In the lab, AuI (P42/ncm) shows a formation enthalpy of 0 eV/atom (powder, 298.15 K, evaluated thermochemical table). r²SCAN+rVV10 gives AuI (gold iodide) in Cmme, no. 67 a heat of formation of -0.03 eV per atom.

DFT-r2SCAN predicts that Th₂PtSi₃ (thorium platinum silicide) in Imm2, no. 44 has a heat of formation of -1.04 eV per atom.

DFT-r2SCAN gives Sn₂Ta₂O₇ (tin tantalum oxide) in I4₁md, no. 109 a heat of formation of -2.40 eV per atom.

HSE06+D3 gives La2CBr2 in R-3m a heat of formation of -1.34 eV per atom.